Simulation summary

1. In2HfZrSi2 in P-3m1, at 6 GPa: PET-OMAD-S (machine-learned potential) cell volume per atom 17.9 A^3/atom
2. AlGa3O6 in Cm: DFT-PBEsol cell volume per atom 10.2 A^3/atom
3. Ni4GeSi3 in Pm, -1.5% biaxial strain in the (001) plane: PET-OMat-S (machine-learned potential) cell volume per atom 12.3 A^3/atom
4. CuRu in Pm-3m: AM05 cell volume per atom 12.3 A^3/atom
5. WMoTe4 in P2_1/m, -1.2% biaxial strain in the (001) plane: rVV10 cell volume per atom 26.7 A^3/atom
6. mitrofanovite Pt3Te4, +2% biaxial strain in the (0001) plane: PBE+D3(BJ) cell volume per atom 23.4 A^3/atom [measured: unstrained Pt3Te4 (R-3m): volume = 23.21 Å³/atom (diffraction)]
7. TeSMoO9 in Amm2: DFT-PBE cell volume per atom 18.9 A^3/atom
8. TiSi2O6 in C2, +2% biaxial strain in the (100) plane: rigid-ion Morse (force field) cell volume per atom 14.8 A^3/atom